At the hybrid DFT (HSE06) level, ScAl2N3 (P3m1) (fixed GaAl2N3 cell) shows a calculated bandgap of 4.2 eV. According to DFT (r2SCAN), NbW (Pm-3m) has a volume of 17 Å³/atom. At the DFT-PBEsol level, PtNi3GeSi3 (Pm) shows a calculated density of 8.475 g/cm^3, an average distance from each atom to its closest neighbor of 2.317 Å, a lattice parameter a of 5.273 Å, a unit-cell edge length b of 3.419 Å, a c-axis length of 5.739 Å and a conventional unit cell angle β of 90.36 deg. At the DFT (r2SCAN) level, TiNbO4 (Cmmm) (+3% biaxial strain in the (001) plane) shows a volume of 12 Å³/atom. According to PBEsol+U, ZnInAlO4 (R3m) has a softest optical mode frequency at q = 0 (negative if unstable) of 94.45 cm-1. According to LAK, Al3PAsSb (P3m1) has a harmonic mean of the directional hole effective masses of 0.271 m_0. According to DFT-PBEsol, ordered Mg0.5Zn0.5O (R-3m) (ε_[0001] = -2%, uniaxial) (remark: without LO-TO splitting) has a highest-frequency Γ mode without LO–TO splitting of 541 cm-1. According to DFT-PBE, barium ruthenium trioxide (BaRuO3) (Cmmm) (fixed SrRuO3 cell) has an electronic density of states near the Fermi level (within about 0.4 eV) of 0.616 states/eV per atom, a spin polarization near the Fermi level of -0.95 % and a largest single-site spin moment (m_max) of 0.827 Bohr magnetons. At the PET-OMAD-S (machine-learned potential) level, niobium monophosphide (NbP) (P-6m2) (biaxial ε_∥ = -1.5%, (10-10) plane) shows a volume of 15 Å³/atom. At the DFT-PBEsol level, InAl2B2N5 (R3m) shows a conduction-band effective mass of 0.47 m_0. At the DFT (LDA) level, Ag3CuNi2Sn2 (Pm) (under biaxial strain of +2% in the (001) plane, other dimensions fixed) shows an electronic density of states near the Fermi level (within about 0.4 eV) of 0.451 states/eV per atom. At the SevenNet-l3i5 (machine-learned potential) level, ordered In0.5Al0.5P0.5As0.5 (R3m) (remark: without LO-TO splitting) shows a highest-frequency Γ mode without LO–TO splitting of 358 cm-1. At the DFT-PBEsol level, copper zinc tin selenide (Cu2ZnSnSe4) (I-42m) (pressure: 4 GPa) shows a softest optical mode frequency at q = 0 (negative if unstable) of 47.86 cm-1. At the r²SCAN+D4 level, ordered In0.5Ga0.5P0.5As0.5 (P3m1) shows a calculated E_g (direct) of 0.747 eV. At the SCAN level, tantalum(V) oxide (Ta2O5) (Cmmm) (biaxial ε_∥ = +3%, (001) plane) shows a harmonic mean of the directional hole effective masses of 2.286 m_0. At the DFT-PBEsol level, MgHgZnS3 (P3m1) (-1.6% biaxial strain in the (0001) plane) shows a lattice strain Δd/d_0 of the (0001) planes of 1.322 %. According to PET-MAD-S 1.6 (machine-learned potential), LaIr3Si2 (P6/mmm) (biaxial ε_∥ = -3%, (0001) plane) has an E_strain of 32.32 meV per atom and an average in-plane stress (tensile positive) of -10.80 GPa. At the rigid-ion Morse (force field) level, cubic perovskite barium metastannate (ε_[001] = +0.5%, uniaxial) shows a volume of 14 Å³/atom. In the lab, unstrained BaSnO3 (Pm-3m) shows a volume of 13.87 Å³/atom (diffraction). At the DFT-PBEsol level, Cd4Mn2S3Se3 (P3m1) (on the lattice of Cd4Zn2S3Se3) shows a largest single-site spin moment (m_max) of 4.180 Bohr magnetons. According to DFT-PBE, hafnium(III) nitride (HfN) (P6_3/mmc) (+1.6% [0001] uniaxial strain, lateral dimensions fixed) has an electronic density of states near the Fermi level (within about 0.2 eV) of 0.284 states/eV per atom, an E_strain of 4.899 meV per atom and a stress along the uniaxial loading direction (positive for tension) of 8.613 GPa. According to B3LYP, ordered W0.25Mo0.75O3 (Pm) (biaxial ε_∥ = -1.2%, (001) plane) has a calculated bandgap of 2.8 eV. According to PET-OMAD-S (machine-learned potential), AgCu (P4/mmm) (-3% uniaxial strain along [001]) has a volume of 14 Å³/atom. According to MACE-MPA-0 (machine-learned potential), PbSiGe2 (P3m1) has an elastic tensor component C44 of 16.40 GPa. According to LAK, LuYAl2O6 (P4/mmm) (pressure: 6 GPa) has a volume of 10 Å³/atom. At the PBE+D3 level, Sn3N4 (P31c) (remark: doubtful: it includes the strain energy of another functional's geometry) shows a ΔE_f of 0.3 eV/atom. According to DFT-PBEsol, Ti2HfCN2 (P3m1) (biaxial ε_∥ = -1.2%, (0001) plane) has a calculated bandgap of 0.0 eV. At the TPSS level, GeSi3C3Sn (R3m) (remark: doubtful: it includes the strain energy of another functional's geometry) shows a ΔE_f of 0.3 eV/atom. At the DFT (LDA) level, dibismuth tetroxide (BiO2) (P4_2/mnm) (pressure: 8 GPa) shows a volume of 14 Å³/atom. In experiments on BiO2 (P21/m) at ambient pressure, the volume is 23.80 Å³/atom (298 K, diffraction). At the DFT-PBEsol level, LiGeTaO5 (C2/c) (+2.4% [010] uniaxial strain, lateral dimensions fixed) (remark: doubtful) shows a conduction-band effective mass of 1.05 m_0. According to DFT-PBE, manganese monosulfide (MnS) (Fm-3m) has a volume of 16 Å³/atom. In the lab, MnS (F-43m) shows a volume of 21.95 Å³/atom (diffraction). According to DFT-PBE, copper indium ditelluride (CuInTe2) (P3m1) has a K_0 of 40 GPa. In experiments on CuInTe2 (I-42d), the bulk modulus is 36 GPa. At the PET-OMAD-S (machine-learned potential) level, B2Te5 (I4/m) shows a volume of 25 Å³/atom.